We ran r²SCAN+rVV10 with HSE06 band edges on cubic RuS2(100)/rhombohedral Cs2O(10-14) and found that its valence band offset ΔE_v (positive if lower in Cs2O) is -1.18 eV and its conduction band offset ΔE_c (positive if lower in Cs2O) is -1.70 eV.
When I41/amd Mo2N(001) on P42/mnm ZnF2(100) is calculated with r²SCAN+rVV10, the closest atomic contact across the interface is 2.03 Å and the interface dipole barrier is -1.59 eV.
When the cubic Rb2O(111)/rhombohedral BaSiF6(11-20) interface is calculated with r²SCAN+rVV10, the work of separation W_sep is 0.470 J/m2, the closest atomic contact across the interface is 2.36 Å and the interface dipole barrier is -2.56 eV.
When the cubic NaCl(110)/hexagonal LiO(11-20) interface is calculated with r²SCAN+rVV10, the work of separation W_sep is 0.921 J/m2, the closest atomic contact across the interface is 2.30 Å and the interface dipole barrier is -0.622 eV.
We ran HSE06+SOC on In0.125Ga0.875As0.8125P0.1875/In0.4375Al0.3125Ga0.25As0.3125P0.6875 on a (001) GaAs substrate and found that its conduction band offset ΔE_c (positive if lower in In0.125Ga0.875As0.8125P0.1875) is 0.301 eV, its valence band offset ΔE_v (positive if lower in In0.4375Al0.3125Ga0.25As0.3125P0.6875) is 0.368 eV, its calculated band gap of In0.125Ga0.875As0.8125P0.1875 is 1.30 eV and its calculated band gap of In0.4375Al0.3125Ga0.25As0.3125P0.6875 is 1.97 eV.
We ran DFT-r2SCAN on MnFeB2 (Pmc21) and found that its max. atomic moment is 2.45 μ_B, its volume magnetization μ_0M is 1.53 T, its absolute spin polarisation at the Fermi level is 11 % and its ferromagnetic stabilization energy relative to the lowest competing magnetic order is 56 meV per magnetic atom. In the lab, MnFeB2 (alloy, Pnma) shows a saturation moment per atom of 0.6816 μB (magnetometry).
We ran r²SCAN+rVV10 on Ni(111) in contact with MgTiO3(10−14) (remark: this method failed a lab check: a work of adhesion's change between two substrates) and found that its work of separation W_sep is 1.24 J/m2, its work of adhesion (capped at twice the metal surface energy) is 1.24 J/m2 and its Young contact angle θ_Y is 120 °.
When the cubic Fe4N(100)/tetragonal ZnSiAs2(100) interface, fit 2 is calculated with r²SCAN+rVV10 (remark: this method failed a lab check: work of separation), the work of separation W_sep is 2.26 J/m2.
When a fcc Pt(100)/C-type Lu2O3(100) stack is calculated with r²SCAN+rVV10 with HSE06 band edges (remark: this method failed a lab check: a barrier's change between two metals on one substrate), the barrier height Φ_Bn is 2.86 eV and the barrier height Φ_Bp is 2.85 eV.
When Fm-3m MgS(100) on Ia-3 Y2O3(110) is calculated with r²SCAN+rVV10, the work of separation W_sep is 0.771 J/m2, the closest atomic contact across the interface is 2.01 Å and the interface dipole barrier is 1.34 eV.
When the hexagonal Ta5N6(0001)/trigonal CaSb2O6(11-20) interface, fit 3 is calculated with r²SCAN+rVV10 (remark: this method failed a lab check: work of separation), the work of separation W_sep is 3.75 J/m2.
When the tetragonal HgCdTe2(112) [zincblende (110)]/tetragonal AgAlSe2(101) interface is calculated with r²SCAN+rVV10, the work of separation W_sep is 0.481 J/m2, the closest atomic contact across the interface is 2.78 Å and the interface dipole barrier is -0.250 eV.